Computed values

SevenNet-l3i5 (machine-learned potential) predicts that V3RuCN3 (P3m1) has a V/N of 9.5 Å³/atom.
PET-MAD-S 1.6 (machine-learned potential) predicts that Al3NPSb (Cm) (+0.5% strain applied along the [100] axis) has a V/N of 18.5 Å³/atom.
GGA-PBEsol gives CdZn3 (Pmm2) (+0.8% strain applied along the [010] axis) (remark: doubtful: it relaxed to a cell whose proportions differ from the given one's by over 8%) a V/N of 15.3 Å³/atom.
GGA-PBEsol predicts that MnAl (Pm-3m) has a V/N of 12.4 Å³/atom.
PET-MAD-S 1.6 (machine-learned potential) predicts that Ga2NAs (P3m1) has a V/N of 16.6 Å³/atom.
GGA-PBE predicts that Ba3Cd2As4 (C2/m) (-1% biaxial strain parallel to (100)) has a V/N of 30.1 Å³/atom. Experimentally, unstrained Ba3Cd2As4 (C2/m) has a volume of 29.56 Å³/atom (296 K, diffraction).
PET-OMat-S (machine-learned potential) predicts that Ag2InGaTe4 (Fmm2) has a V/N of 33.4 Å³/atom.
GGA-PBEsol predicts that Ni2InSb (Pmn21) has a V/N of 16.0 Å³/atom.